Calculated properties

- TiSeTe (P-3m1), neutral Se-on-Te antisite (Se_{Te}), (0001) biaxial strain ε = +1% (indexed on the ordered crystal's axes), 24 atoms per cell: optB88-vdW density of states within about 0.4 eV of the Fermi level 0.556 states/eV per atom
- C15b Laves phase CaMgNi4, Cu incorporated on the Ni sublattice (Cu_{Ni}), 1 of 16 replaced: DFT-PBEsol substitution energy 0.1 eV
- ordered W0.4Mo0.6 (1 0 0) surface (C2/m), 19.2 Å thick: PET-OMat-S (machine-learned potential) surface energy 3.0 J/m2
- InHF2 (P4/mmm): PET-MAD-S 1.6 (machine-learned potential) volume 16 Å³/atom
- AgCrTe2 (R3m): DFT-HSE06 net magnetic moment 0.8 μB/atom
- β-GaAlO3: HSE06@PBE computed band gap 5.1 eV; vs expt.: GaAlO3 (alloy, R-3c): band gap = 6.45 eV (film, XPS energy-loss onset)
- GaAl2N3 (Cm): DFT-PBE mean distance from Ga to its 4 nearest neighbours 1.966 Å
- Pb2SnSe3 (P-3m1), Au incorporated on the Sn sublattice (Au_{Sn}), 1 of 4 replaced: DFT-r2SCAN (remark: doubtful: it includes the strain energy of another functional's geometry) substitution energy 1.6 eV
- OsGa3 (0 0 1) surface (P4_2/mnm), 10.1 Å thick: DFT-PBEsol surface energy 2.1 J/m2
- cubic BaF2 (Fm-3m): SevenNet-0 (machine-learned potential) formation energy -3.9 eV/atom; vs expt.: formation enthalpy = -1209 kJ/mol (fluorite)
- TiGePTe2 (R3m), free-standing 2D crystal, 2L: PBE+D3(BJ) (remark: doubtful) work function 4.9 eV
- MgPbO2 (1 0 0) surface (P4/nmm), 6.4 Å thick: PBEsol+D3(BJ) ionization energy 5.4 eV
- wurtzite MgTe (10-10) surface (P6_3mc), 12.0 Å thick: DFT-PBE computed band gap 2.4 eV; vs expt.: bulk MgTe (β, wurtzite, P63mc): band gap = 3.49 eV (direct)
- rhombohedral CdSnO3: AM05 formation energy -1.4 eV/atom
- Bi2O2Se (I4/mmm), neutral O vacancy, 25-atom cell: HSE06@PBE (remark: doubtful: the step to a band edge, which was taken from another method's bands, may not hold here) computed widest gap near the Fermi level 1.047 eV, computed gap between filled and empty levels 1.047 eV
- Fe (1 1 0) surface (Fm-3m), 8.4 Å thick: PW91 (remark: doubtful) density of states within about 0.2 eV of the Fermi level 2.096 states/eV per atom
- ZnTe (F-43m): HSE06@PBE computed band gap 2.4 eV; vs expt.: band gap = 2.26 eV (bulk)
- Ni: DFT-PBEsol volume 10 Å³/atom; vs expt.: volume = 10.94 Å³/atom (diffraction)
- alpha-PbO2-type SnO2 (Pbcn), (001) surface, 7.9 Å film: DFT-PBEsol mean distance to the nearest neighbour 2.017 Å, distance between the film's outermost nuclei 7.088 Å, shortest distance between two atoms 1.972 Å
- Ag (1 1 1) surface, 18.7 Å thick: DFT-PBE (remark: doubtful: it includes the strain energy of another functional's geometry) surface energy 0.7 J/m2; vs expt.: Ag (Fm-3m): mean surface energy = 1.14 J/m²
- V2N3 (P-3m1): DFT-PBEsol lattice constant a 2.780 Å, lattice constant c 6.195 Å, density 5.762 g/cm³, mean distance to the nearest neighbour 1.740 Å, shortest distance between two atoms 1.332 Å
- corundum-type In2O3 (R-3c), (0001) surface, 9.7 Å film: DFT-PBE (remark: doubtful: it includes the strain energy of another functional's geometry) surface energy 1.1 J/m2
- brookite TiO2 (Pbca): DFT (LDA) computed band gap 2.3 eV; vs expt.: band gap = 3.0 eV (brookite)
- HfSe2 (P63/mmc), sheet, 2 layers: PBE+D3(BJ) ionization energy 6.1 eV